Simulation summary

| formula | space group | system | measured | functional | remark | maximum zone-center phonon frequency (no LO-TO splitting) [cm-1] |
|---|---|---|---|---|---|---|
| LaZrNi₂Ge₂ | P3̄m1, no. 164 | - | - | MACE-MPA-0 (machine-learned potential) | without LO-TO splitting | 217 |
| C₄Br₂F₆Te | C2/c, no. 15 | - | - | rVV10 | without LO-TO splitting | 1701 |
| Ir3Ag2Cu2 | I4mm | - | - | SevenNet-l3i5 (machine-learned potential) | without LO-TO splitting | 233 |
| MnNi₄ | I4/m, no. 87 | - | - | MACE-MPA-0 (machine-learned potential) | without LO-TO splitting | 218 |
| Hg₂ZnSe₂Te | I4̄m2, no. 119 | - | - | PBEsol | without LO-TO splitting | 190 |
| PdCu₂Li₂ | R3̄m, no. 166 | - | - | PET-OMat-S (machine-learned potential) | without LO-TO splitting | 436 |
| CaFeRhP₂ | I4̄m2, no. 119 | - | - | MACE-MPA-0 (machine-learned potential) | without LO-TO splitting | 310 |
| RaCaScPO₆ | F4̄3m, no. 216 | - | - | PBEsol | without LO-TO splitting | 760 |
| Hg₂Be₅S₇ | I4̄m2, no. 119 | - | - | SevenNet-0 (machine-learned potential) | without LO-TO splitting | 585 |
| InSbTe₄ | P1̄, no. 2 | - | - | SevenNet-l3i5 (machine-learned potential) | without LO-TO splitting | 149 |
| MoAu₅ | P6̄2m, no. 189 | - | - | PBEsol | without LO-TO splitting | 173 |
| NiRuCu₆ | P4/mmm, no. 123 | - | - | PET-OMat-S (machine-learned potential) | without LO-TO splitting | 249 |
| C₇H₄NiO₂S₇ | C2/c, no. 15 | pressure: 4 GPa | - | MACE-MPA-0+D3(BJ) (machine-learned potential) | without LO-TO splitting | 3152 |
| IrNi₂Sn | P4/mmm, no. 123 | - | - | PET-OMat-S (machine-learned potential) | without LO-TO splitting | 229 |
| Au3PS4 | I-42m | - | - | PET-OMat-S (machine-learned potential) | without LO-TO splitting | 394 |
| Li₂CN₂ | I4/mmm, no. 139 | (001) in-plane biaxial strain of +1% | unstrained Li2CN2 (I4/mmm): highest zone-centre phonon = 2035 cm⁻¹ (powder, diffuse-reflectance FTIR) | PBEsol | without LO-TO splitting | 2065 |